Simulation summary

Q: What does HSE06, corrected for spin-orbit coupling give for PbTaSe2 (space group P-6m2)?
A: The energy of formation is -0.76 eV/atom.

Task: estimate the vdW-DF3-opt2 result for alpha-Al.
Answer: bulk modulus 77 GPa
Measurements on it find a bulk modulus of 70 GPa.

Q: What does rev-vdW-DF2 give for cubic CaB$_{6}$ (space group Pm-3m, No. 221)?
A: The lattice constant a is 4.131 Å.
In experiments on it, a = 4.15 Å (CaB6 type (D21)).

Task: estimate the PBE0 result for monoclinic RbBa$_{2}$P$_{5}$O$_{15}$ (space group Pc, No. 7).
Answer: calculated least direct gap 7.91 eV

Q: What does vdW-DF2 give for zinc-blende HgSe?
A: The energy of formation is 0.00 eV/atom.
Experiment gives it a formation enthalpy of -59 kJ/mol (cubic).

Task: estimate the HSE06+D3 result for Th3P4-type Nd$_{3}$Te$_{4}$ (remark: 4f levels left out).
Answer: calculated band gap 0.00 eV

Task: estimate the r2SCANh result for tetragonal La$_{4}$InSbS$_{9}$ (space group P4$_{1}$2$_{1}$2, No. 92) (on the r2SCAN structure).
Answer: calculated least direct gap 3.26 eV
As measured, La4InSbS9 (P41212) has an optical gap of 2.07 eV.

Task: estimate the HSE06 hybrid DFT result for orthorhombic Ba$_{2}$YInSe$_{5}$ (space group Cmc2$_{1}$, No. 36).
Answer: calculated band gap 2.12 eV
Measurements on it find a band gap of 2.31 eV (powder, diffuse reflectance).